Simulation summary

Ge$_3$O$_8$Sn [Cmmm] by DFT-PBEsol → volumetric mass density 6.352 g/cm³, ⟨d$_{NN}$⟩ 1.913 Å, a-axis lattice constant 6.347 Å, lattice parameter b 6.429 Å, unit-cell parameter c 5.953 Å, average distance from the Ge site to its 6 nearest neighbors 1.914 Å
stannite-type copper manganese tin selenide by DFT-PBEsol → magnetic moment per atom 0.6 μ_B/atom
Pt5InAs [P4/mmm], on the lattice of Pt5InSi by DFT-PBE (remark: without LO-TO splitting) → highest Γ-point phonon frequency 244 cm-1
titanium dioxide [I4$_1$/amd], lattice parameters set to HfO$_2$ values by DFT-HSE06 → computed VBM–CBM gap 3.1 eV [expt.: unstrained TiO2 (phase not stated): band gap = 3.2 eV]
cadmium indium oxide Cd$_3$In$_2$O$_6$ [R3m] by DFT-PBE (remark: doubtful: it includes the strain energy of another functional's geometry) → E$_f$ -1.2 eV/atom
niobium tantalum oxide NbTa$_3$O$_8$ [C2/m] by MACE-MPA-0 (machine-learned potential) → incompressibility 233 GPa
zinc-blende iron mononitride [F-43m], +2.4% biaxial strain parallel to (001) by PET-MAD-S 1.6 (machine-learned potential) → average volume per atom 9 Å³ per atom [expt.: unstrained FeN (F-43m): volume = 9.99 Å³/atom (diffraction)]
Ti2CoAl3 [P4mm], at 2.5 GPa by DFT-r2SCAN → N(E) within ~0.2 eV of E$_F$ 0.733 states/eV per atom
Mn4SeTe3 [P4mm], on the lattice of Fe4SeTe3 by rev-vdW-DF2 → N(E) within ~0.2 eV of E$_F$ 0.768 states/eV per atom, spin polarisation in the vicinity of the Fermi level 59.37 %, largest atomic spin magnetic moment 1.607 μB
PbSSeSn [P4/mmm] by DFT-PBE → average volume per atom 27 Å³ per atom
InSSeTl [R3m] by DFT-PBEsol → stiffness matrix element C44 25.89 GPa, polycrystalline Poisson's ratio ν (Hill average) 0.302, longitudinal sound velocity v$_l$ (polycrystalline) 3.371 km/s, aggregate shear-wave velocity V$_S$ 1.797 km/s, θ$_D$ from the mean sound velocity 204.1 K
BaNbO$_6$PbZr [Pmmm] by MACE-MPA-0 (machine-learned potential) → G$_{VRH}$ 55.54 GPa, Hill-averaged Young's modulus 148.9 GPa
lanthanum lead niobium oxide LaPb$_2$NbO$_6$ [Amm2] by SevenNet-0+D3(BJ) (machine-learned potential) → average volume per atom 18 Å³ per atom
antifluorite Mg2Sn [Fm-3m], at 2 GPa by DFT (LDA) → computed VBM–CBM gap 0.0 eV [expt.: Mg2Sn (C1, Fm-3m) at ambient pressure: band gap = 0.33 eV]
nantokite (copper(I) chloride) by DFT-HSE06 → computed min. direct gap 2.348 eV [expt.: band gap = 3.4 eV]
cubic PbHfO3 [Pm-3m] by TPSS → incompressibility 175 GPa [expt.: PbHfO3 (orthorhombic perovskite, Pbam): bulk modulus = 142 GPa]
B$_2$NSb [P-6m2] by rVV10 → E$_f$ 1.6 eV/atom
bismuth aluminum oxide BiAlO$_3$ [R-3c] by HSE06@PBE → computed min. direct gap 3.676 eV
silica [I4$_1$/amd] by PBE+D3(BJ) → computed VBM–CBM gap 5.9 eV [expt.: SiO2 (quartz, P3121): band gap = 9.0 eV (approximate)]
Zn4TeSeS2 [Cm] by DFT-r2SCAN → hole effective mass (harmonic mean over directions) 0.362 m_e
FePS3 [C2/m], +2.25% biaxial strain in the (001) plane, other dimensions held by HSEsol → magnetic moment per atom 0.8 μ_B/atom
As$_2$GaIn$_2$Sb [P3m1], sheared by +3.6% between the [1-100] and [0001] axes by DFT (LDA) → N(E) within ~0.2 eV of E$_F$ 0.071 states/eV per atom
bismuth chromium oxide Bi$_2$Cr$_4$O$_{11}$ [C2/m] by PBE+U → E$_f$ -1.9 eV/atom
Zn3STe2 [I-4m2] by MACE-MPA-0 (machine-learned potential) → G$_{VRH}$ 21.13 GPa, Hill-averaged Young's modulus 55.28 GPa, stiffness matrix element C11 82.54 GPa, stiffness matrix element C12 21.24 GPa, stiffness matrix element C13 39.77 GPa, stiffness matrix element C33 65.27 GPa
CrMoS$_{12}$TeW [P4] by DFT-PBE (remark: doubtful: the gap is so narrow that the bands may be crossed or inverted) → computed VBM–CBM gap 0.1 eV
HfO$_6$Si$_2$ [C222] by vdW-DF-cx → average electron effective mass 0.56 m_e
B2 CoFe [Pm-3m] by r2SCAN+rVV10 → average volume per atom 11 Å³ per atom [expt.: volume = 11.66 Å³/atom (diffraction)]
barium nickel arsenide BaNi$_2$As$_2$ [C2/m], +1.2% biaxial strain parallel to (001) by DFT-PBEsol → average volume per atom 20 Å³ per atom
RbYAl8 [C2/m] by DFT (LDA) → average volume per atom 21 Å³ per atom
GeSe$_2$Sn [Pmn2$_1$] by MACE-MPA-0 (machine-learned potential) (remark: doubtful: it includes the strain energy of another functional's geometry) → E$_f$ -0.3 eV/atom
AgCa$_2$IO$_6$ [Fm-3m] by DFT-PBEsol (remark: without LO-TO splitting) → highest Γ-point phonon frequency 632 cm-1
rutile zinc fluoride [P4$_2$/mnm], +0.8% strain applied along the [100] axis by HSE06@PBE → computed min. direct gap 6.103 eV [expt.: unstrained ZnF2 (P42/mnm): band gap = 7.0 eV]